Simulation summary

Q: What does DFT-PBE give for WMnB₈ in P2/m?
A: The volume is 8 Å³/atom.

When MnPd (P4/mmm) at ambient pressure is measured, the volume is 14.84 Å³/atom (diffraction).
Q: What does PET-OMat-S (machine-learned potential) give for MnPd in C2/m (pressurized to 3 GPa) (remark: doubtful: it relaxed to a cell whose proportions differ from the given one's by over 8%)?
A: The volume is 15 Å³/atom.

Task: estimate the optB88-vdW result for HfZr3Se8 in P-3m1 (+1.6% biaxial strain in the (0001) plane).
Answer: volume 26 Å³/atom

Q: What does PET-OMat-S (machine-learned potential) give for BeZnSe₂ in P3m1?
A: The volume is 20 Å³/atom.

Task: estimate the PET-OMat-S (machine-learned potential) result for AuCu₅Sn₆ in P3̄m1 (uniaxial [0001] strain of -1.5%).
Answer: volume 20 Å³/atom

In experiments on unstrained Cu2FeSnS4 (P-42m), the volume is 19.84 Å³/atom (diffraction).
Task: estimate the DFT (LDA) result for Cu₂FeSnS₄ in Fmm2 ((100)-plane biaxial strain: +4.5%).
Answer: volume 19 Å³/atom

Q: What does PET-MAD-S 1.6+D3(BJ) (machine-learned potential) give for InSc₂AlN₄ in P4̄m2 ((001)-plane biaxial strain: +1.5%)?
A: The volume is 14 Å³/atom.

Task: estimate the PET-OMat-S+D3(BJ) (machine-learned potential) result for GaAlN2 in P3m1.
Answer: volume 11 Å³/atom

Q: What does SevenNet-0 (machine-learned potential) give for cubic RbCdF₃?
A: The volume is 18 Å³/atom.

Q: What does DFT-PBE give for Ni₃Zn₃Sn₂ in Pmm2 (uniaxial [001] strain of +1%)?
A: The volume is 15 Å³/atom.

In the lab, SnTe (Fm-3m) shows a volume of 31.55 Å³/atom (diffraction).
Task: estimate the WC result for α-SnTe.
Answer: volume 32 Å³/atom

Experimentally, SnO2 (P42/mnm) has a volume of 11.92 Å³/atom (diffraction).
Task: estimate the DFT-r2SCAN result for SnO₂ in P4₂/nmc.
Answer: volume 11 Å³/atom

Task: estimate the DFT-PBEsol result for TiMoC2 in R-3m.
Answer: volume 10 Å³/atom

Q: What does PBE+U give for K2Co2O3F2 in Cm?
A: The volume is 17 Å³/atom.

Q: What does MACE-MPA-0 (machine-learned potential) give for GaSc₃O₆ in R3?
A: The volume is 11 Å³/atom.

Q: What does DFT-PBEsol give for ordered Ge₀.₃₇₅Si₀.₆₂₅ in Cm ((100)-plane biaxial strain: +1.5%)?
A: The volume is 22 Å³/atom.

Q: What does Tersoff (force field) give for GeSi₅ in Imm2 (uniaxial [001] strain of +3%)?
A: The volume is 21 Å³/atom.

Q: What does DFT-PBE give for Ta₂S₅ in Cmmm?
A: The volume is 25 Å³/atom.

Q: What does LDA+SOC give for LiRhIn₂ in Fm3̄m?
A: The volume is 16 Å³/atom.

In experiments on unstrained CsGa7 (R-3m), the volume is 22.97 Å³/atom (diffraction).
Task: estimate the DFT-PBEsol result for CsGa7 in R-3m (-1% uniaxial strain along [0001]).
Answer: volume 22 Å³/atom

Experiment gives W (Im-3m) a volume of 15.85 Å³/atom (diffraction).
Task: estimate the DFT-r2SCAN result for fcc W.
Answer: volume 16 Å³/atom

Task: estimate the rev-vdW-DF2 result for BiSb3Se3Te3 in R3m.
Answer: volume 30 Å³/atom

Task: estimate the LDA+U result for LiBiV4O12 in P-1 (at 10 GPa).
Answer: volume 10 Å³/atom

Q: What does DFT-PBE give for Cr5Te8 in P-3m1 (-1% biaxial strain in the (0001) plane)?
A: The volume is 25 Å³/atom.